Simulation summary

Calculations on Lu$_{2}$GaAlO$_{6}$ [Cm] with SevenNet-0 (machine-learned potential) yield a volume per atom of 12.1 Å³ per atom.
Calculations on Pb$_{3}$SnTi$_{2}$O$_{9}$ [Pmm2] with PBEsol yield a volume per atom of 13.0 Å³ per atom.
Calculations on ScSbSeTe$_{2}$ [P2$_{1}$/m] (ε$_{biax}$ = -4.5% in the (001) plane) with r2SCAN+D3(BJ) yield a volume per atom of 28.7 Å³ per atom.
With PBE, we obtain for LuS [P63/mmc] a volume per atom of 19.9 Å³ per atom. Experimentally, LuS (Fm-3m) has a volume of 18.82 Å³/atom (diffraction).